First-principles data

Crystal, Symmetry, Case, Functional, Remark, Result, experiment
triclinic tungsten oxide tetrafluoride (WOF4), P-1, -, r²SCANh, -, lattice constant a 5.101 Å; lattice constant b 8.667 Å; lattice constant c 8.691 Å; cell angle α 112.17 degrees; cell angle β 93.43 degrees; cell angle γ 93.70 degrees, -
L10 iron platinum, P4/mmm, -, B3LYP, -, spin moment of Fe 3.41 μB; spin moment of Pt 0.36 μB, "ordered moment = 2.8 μB (for Fe, by neutron diffraction, on a bulk sample)"
rock-salt caesium fluoride, -, -, DFT-HSE06, -, lattice constant a 6.066 Å, "a = 6.01 Å (rock-salt, 298 K)"
SrMg3SiN4, I41/a, -, r²SCAN+rVV10, -, volume 12 Å³/atom, "volume = 12.40 Å³/atom (293 K, diffraction)"
monoclinic K2FeGe3Se8, P2_1, -, r²SCAN+D3, D3 may have made this false, volume 28 Å³/atom, "volume = 28.22 Å³/atom (153 K, diffraction)"
orthorhombic CsDyCdSe3, Cmcm, structure from r2SCAN with the rVV10 vdW correction, "r²SCAN+rVV10 with independent particles and HSE06's gap, where absorption reaches 1 per μm", 4f levels left out, calculated optical gap 3.19 eV, "band gap = 2.51 eV (single crystal, (001) face)"
cubic MnV2O4, Fd-3m, -, revPBE, -, formation energy -1.9 eV/atom, -
zinc-blende GaAs, F-43m, on the r2SCAN structure, B3LYP, -, calculated band gap 1.4 eV, "band gap = 1.42 eV (300 K, bulk)"
orthorhombic LuCoC2, Amm2, -, rVV10, -, spin moment of Co 0.00 μB, -
monoclinic Hg3Se2Br2, C2/m, -, HSE06+D3, -, volume 28 Å³/atom, volume = 28.79 Å³/atom (diffraction)
layered lithium cobaltate, -, -, PBE+D3, the highest polar mode's, TO phonon at Γ 530 cm⁻¹, -
tetragonal Cd12Ge17B8O58, P-4, -, r²SCAN0, -, calculated least direct gap 5.32 eV, -
lorándite TlAsS2, -, -, DFT-r2SCAN, -, lattice constant a 6.205 Å; lattice constant b 11.490 Å; cell angle β 104.86 degrees, -
CsSbSe2, P21/c, -, r²SCAN+rVV10, -, volume 35 Å³/atom, volume = 35.65 Å³/atom (diffraction)
GdN, Fm-3m, -, vdW-DF-cx, -, lattice constant a 4.939 Å, a = 4.99 Å (NaCl type)
kosmochlor (NaCrSi2O6), -, -, DFT-r2SCAN, -, cohesive energy 5.85 eV per atom, -